Within PBEsol, HoAl2 [Fd-3m] (+3.6% uniaxial strain along [001], other dimensions held) (remark: not the ground state; doubtful: the cells may differ in a second way, such as a distortion that only some of them made, so their differences needn't come from the stated change) is found to have a magnetic moment of 1.19 μB per atom. In experiments on unstrained HoAl2 (Fd-3m), the saturation moment per atom is 3.06 μB (single crystal, 4.2 K, magnetization).

Within r2SCAN+D3(BJ), tetragonal europium(III) oxybromide [P4/nmm, no. 129] (+1.6% [001] uniaxial strain) is found to have a magnetic moment of 2.00 μB per atom.

trigonal VMo2TaSe8 [P3m1, no. 156] was studied in rev-vdW-DF2, where its magnetic moment equals 0.07 μB per atom.

tetragonal Co3Al4 [I4/mmm, no. 139] (+1.5% biaxial (001) strain at constant perpendicular cell length) was studied in PBEsol, where its magnetic moment equals 0.35 μB per atom.

Within r2SCAN+rVV10, tetragonal TiFe2Cd [P4/mmm, no. 123] (remark: doubtful) is found to have a magnetic moment of 0.94 μB per atom.

Within MS-PBEl, La3Cr2N6 [I4/mmm] (spins alternating (110) planes) is found to have a magnetic moment of 0.00 μB per atom.

Within PBEsol+SOC, Fe2Co2Al [R-3m] is found to have a magnetic moment of 1.48 μB per atom.

Within HSE06, monoclinic Co3PtNi4 [Cm, no. 8] is found to have a magnetic moment of 1.19 μB per atom.

Within TM, Co7Rh [I4/mmm] is found to have a magnetic moment of 1.72 μB per atom.

Co2PtMn [Pmmm] was studied in HSE06 (remark: not the ground state), where its magnetic moment equals 2.09 μB per atom.

orthorhombic Mn2FePd6 [Fmmm, no. 69] was studied in PBEsol (remark: not the ground state), where its magnetic moment equals 1.39 μB per atom.

Within optB86b-vdW+U+SOC, triclinic C10H2CuF12O4 [P-1, no. 2] (P = 1 GPa) is found to have a magnetic moment of 0.03 μB per atom.

Within PBEsol, cubic VMnFeGa [F-43m, no. 216] (+3.6% axial strain along [111] at fixed cross-section) is found to have a magnetic moment of 0.24 μB per atom. Experimentally, unstrained VMnFeGa (alloy, disordered L2_1-type Heusler, Fe/Mn mixed 50:50, Fm-3m) has a saturation moment per atom of 0.23 μB (5 K, isothermal magnetization).

Within TASK, orthorhombic MnCu3Al2 [Cmmm, no. 65] (P = 8 GPa) is found to have a magnetic moment of 0.61 μB per atom.

tetragonal CrPt2Cd [P4/mmm, no. 123] was studied in BEEF-vdW, where its magnetic moment equals 0.00 μB per atom.

Within PBE+U, monoclinic Li2CoS2O8 [P21/c, no. 14] is found to have a magnetic moment of 0.00 μB per atom.

α-oxygen [C2/m, no. 12] (-1% [010] uniaxial strain) was studied in PBEsol+SOC (remark: doubtful: a reported test of magnetic order or of stability may not show what is said of it), where its magnetic moment equals 1.00 μB per atom.

Within r2SCAN, MnGa4 [Im-3m] (+1% biaxial strain in the (110) plane) (remark: not the ground state) is found to have a magnetic moment of 0.17 μB per atom.

trigonal Fe2Pt7 [P-31m, no. 162] (+1.5% [0001] uniaxial strain) was studied in MS2, where its magnetic moment equals 0.97 μB per atom.

Within HISS, tetragonal UMn2Ge2 [I4/mmm, no. 139] (+3.6% biaxial (001) strain at constant perpendicular cell length) is found to have a magnetic moment of 2.28 μB per atom. Measurements on unstrained UMn2Ge2 (I4/mmm) find a saturation moment per atom of 1.23 μB (single crystal, pulsed-field magnetisation along the easy c axis).

CmO2 [Fm-3m] (-0.5% biaxial strain in the (111) plane) was studied in EV93, where its magnetic moment equals 2.00 μB per atom.

Within BLYP+SOC, hexagonal MnNi5 [P-62m, no. 189] is found to have a magnetic moment of 0.95 μB per atom.

Within PBEsol, Fe5RuPd4 [Cmmm] (-3% biaxial strain in the (100) plane, other dimensions held) is found to have a magnetic moment of 1.38 μB per atom.

Within optB86b-vdW+SOC, BaCeCo2O6 [P4/mmm] (remark: doubtful) is found to have a magnetic moment of 0.17 μB per atom.